DFT results

ordered Li3SCl0.5I0.5 (space group P4/mmm, tetragonal); DFT-PBE; density: 2.196 g/cm³; mean distance to the nearest neighbour: 2.506 Å; lattice constant a: 4.659 Å; lattice constant c: 9.338 Å; mean distance from the S site to its 6 nearest neighbours: 2.332 Å
CsCl-type ruthenium monoaluminide, +1.2% [110] uniaxial strain; DFT-PBEsol; lowest optical phonon at the zone centre (negative if imaginary): 309.6 cm⁻¹
ordered MoTe1.5S0.5, free-standing 2D crystal, biaxial strain ε_∥ = +2.4%; r²SCAN+SOC (remark: doubtful); electron affinity: 4.06 eV
ordered In0.5Ga0.5As (space group P3m1, trigonal); DFT-r2SCAN (remark: doubtful: so small a gap may close between the k-points); calculated band gap: 0.06 eV [experimental value: In0.5Ga0.5As (alloy): band gap = 0.8 eV (polycrystal, 100 K, direct, n = 5e16 to 2.5e18 cm-3, photoconductivity)]
MgZnSeTe (space group Pmm2), +1.5% biaxial strain in the (001) plane, other dimensions held; PBEsol+U; energy relative to the unstrained cell: 3.572 meV/atom; mean in-plane stress, positive in tension: 1.458 GPa
MoRu2Co (space group P4/mmm); MACE-MPA-0 (machine-learned potential); volume: 13.5 Å³/atom
rock-salt lanthanum monophosphide; WC (remark: doubtful); density of states within about 0.2 eV of the Fermi level: 0.118 states/eV per atom
NiPt2IrSi4 (space group Pm, monoclinic); MACE-MPA-0 (machine-learned potential); shear modulus (Hill average): 82.20 GPa; Young's modulus (Hill average): 215.5 GPa; Poisson's ratio (Hill average): 0.311; longitudinal speed of sound in a polycrystal: 5.239 km/s; transverse speed of sound in a polycrystal: 2.744 km/s; elastic Debye temperature: 376.2 K
VOBr, sheet, -0.75% biaxial strain in its plane; DFT-HSE06 (remark: doubtful: this k-mesh is coarse for a metal); ionization potential: 6.87 eV
ordered W0.5Mo0.5S2 (space group P-6m2, hexagonal), +5.4% shear deformation between [1-100] and [0001]; GFN1-xTB (tight binding) (remark: doubtful: it relaxed to a cell whose proportions differ from the given one's by over 8%); calculated smallest direct gap: 1.143 eV [experimental value: unstrained W0.5Mo0.5S2 (alloy, P63/mmc): smallest direct gap = 1.92 eV (80 K, reflectance)]
MoSSe, free-standing 2D crystal; DFT-r2SCAN (remark: doubtful); work function: 4.54 eV
Sb2SeTe2, free-standing 2D crystal, biaxial strain ε_∥ = +3.6%; DFT-PBEsol (remark: doubtful); electron affinity: 4.68 eV
ordered PtPdGe0.5Si1.5 (space group Pm, monoclinic), (001) biaxial strain, ε_∥ = +2%, ε_⊥ = 0; DFT-PBEsol; density of states within about 0.2 eV of the Fermi level: 0.247 states/eV per atom; energy relative to the unstrained cell: 13.20 meV/atom; mean in-plane stress, positive in tension: 6.790 GPa
TiCu4Co3 (space group P3m1, trigonal); DFT-PBE; density of states within about 0.2 eV of the Fermi level: 0.663 states/eV per atom; spin polarisation near the Fermi level: -38.08 %; largest spin moment on one atom: 1.638 μB
Si5Ge7 (space group C2); DFT-PBEsol; hole mass (harmonic mean over directions): 0.294 m_e
marcasite FeS2 (space group Pnnm), +1.6% uniaxial strain along [001]; GW (G₀W₀@PBE); calculated smallest direct gap: 1.022 eV